Calculated properties

* trigonal Ti3PtS8 in P-3m1, #164: rev-vdW-DF2 formation energy from the elements -1.21 eV atom⁻¹
* trigonal As2WTe3 in P-3m1, #164: DFT (LDA) (remark: doubtful: it includes the strain energy of another functional's geometry) formation energy from the elements 0.34 eV atom⁻¹
* tetragonal Sc5P4S in I4/mmm, #139: PET-OMat-S (machine-learned potential) formation energy from the elements -1.61 eV atom⁻¹
* tetragonal sodium zinc antimonide in P4/nmm, #129, +3% biaxial strain in the (001) plane: rSCAN electronic DOS in a window of about ±0.2 eV centered on the Fermi energy 0.122 states/eV per atom
* tetragonal FePt2Ga in I4/mmm, #139, -1% uniaxial strain along [001]: OFR2 electronic DOS in a window of about ±0.2 eV centered on the Fermi energy 0.440 states/eV per atom, mean magnitude of the group velocity on the Fermi surface 4.953 10⁵ m/s, spin polarization around the Fermi energy -48.34 %, highest spin moment of any atom 2.972 μB
* Co6Al5Si in Cmmm: DFT-PBEsol cell length a 3.976 Å, b-axis length 11.93 Å, c lattice constant 5.607 Å, ρ_calc 6.451 g/cm3, average nearest-neighbor distance 2.403 Å
* NiPd3 in Cmmm, on the lattice of PtPd3: DFT-HSE06 theoretical band gap E_g 0.00 eV
* L10 NiFe in P4/mmm, +2.25% uniaxial strain along [110]: DFT (LDA) cell volume per atom 10.4 A^3/atom [measured: unstrained NiFe (P4/mmm): volume = 11.49 Å³/atom (diffraction)]
* monoclinic C14H24Ge2 in C2/m, #12: G0W0+BSE lowest direct exciton binding energy 2.421 eV, 589 nm refractive index with excitonic contributions included 1.635
* orthorhombic V11Mn in Immm, #71: DFT-PBEsol bulk modulus 206 GPa
* cubic Rb2UBr6 in Fm-3m, #225, +4.5% biaxial strain in the (001) plane: DFT-HSE06 theoretical band gap E_g 2.93 eV
* orthorhombic InGaB4 in Immm, #71: DFT-PBEsol cell volume per atom 10.4 A^3/atom
* tetragonal Cd2SnGeAs4 in I-42m, #121, +1.5% shear strain between [110] and [001]: DFT-r2SCAN theoretical band gap E_g 0.00 eV
* orthorhombic Rb2PdSSe in Imm2, #44: DFT-r2SCAN cell volume per atom 28.1 A^3/atom
* tetragonal NpS2 in P4/nmm, #129: DFT-r2SCAN formation energy from the elements -1.78 eV atom⁻¹
* trigonal Li3AcSb2 in P-3m1, #164: DFT-r2SCAN average electron effective mass 0.28 m_0
* rhombohedral MgSn2Bi2 in R-3m, #166: DFT-PBEsol (remark: without LO-TO splitting) top zone-centre optical mode 156 cm^-1
* cubic BaMgLaTaO6 in F-43m, #216: DFT-PBEsol cell volume per atom 12.8 A^3/atom
* monoclinic C6H9BF3NO in P21/c, #14: HSE06+D3(BJ) theoretical band gap E_g 5.04 eV
* trigonal AgLi2IrH6 in P-3m1, #164: SG4 theoretical band gap E_g 1.69 eV
* hexagonal Au5Pt in P-62m, #189: PET-OMat-S (machine-learned potential) cell volume per atom 17.5 A^3/atom
* monoclinic K2In2S3Te in C2, #5, +2% biaxial strain in the (010) plane, other dimensions held: DFT-HSE06 theoretical band gap E_g 2.70 eV
* orthorhombic Hf4Fe4Cu2Rh2AlIn3 in Fmm2, #42, +1% biaxial strain in the (001) plane, other dimensions held: DFT-HSE06 theoretical band gap E_g 0.00 eV
* hexagonal germanium carbide in P63/mmc, #194, -1.2% uniaxial strain along [0001]: evGW0@r²SCAN theoretical band gap E_g 0.80 eV
* cubic K2HfPoO6 in Fm-3m, #225: DFT-r2SCAN cell length a 8.194 Å, ρ_calc 6.782 g/cm3, average nearest-neighbor distance 2.210 Å
* orthorhombic C14H8Se2 in Pbca, #61, at 4 GPa: rVV10 cell volume per atom 9.5 A^3/atom [measured: C14H8Se2 (Pbca) at ambient pressure: volume = 11.95 Å³/atom (293 K, diffraction)]
* monoclinic Ti5Fe in C2/m, #12: SevenNet-l3i5 (machine-learned potential) cell volume per atom 15.8 A^3/atom
* tetragonal MgPd5Al4 in P4/mmm, #123, -2% biaxial strain in the (100) plane: DFT (LDA) electronic DOS in a window of about ±0.2 eV centered on the Fermi energy 0.337 states/eV per atom
* orthorhombic BaAg2 in Cmmm, #65: DFT-PBEsol polycrystalline transverse sound velocity 1.568 km/s, θ_D^el 171.5 K
* tetragonal Cd2Hg3Se5 in I-4m2, #119: DFT (LDA) theoretical band gap E_g 0.00 eV
* trigonal Pt3ZrTeSe7 in P3m1, #156: r²SCAN+D3(BJ) formation energy from the elements -0.71 eV atom⁻¹
* monoclinic CoPtPd6Si8 in Pm, #6: DFT (LDA) electronic DOS in a window of about ±0.4 eV centered on the Fermi energy 0.266 states/eV per atom